Simulation summary

At the PBE level, monoclinic ZrO2 (P21/c) (at 7.5 GPa) shows a volume of 11.4 Å³ per atom. As measured, ZrO2 (P21/c) at ambient pressure has a volume of 11.88 Å³/atom (diffraction). At the PBEsol level, TaSiCSn (Pmm2) (at 5 gigapascals) shows a density of states within about 0.2 eV of the Fermi level of 0.521 states/eV per atom and a mean Fermi velocity of 4.042 10⁵ m/s.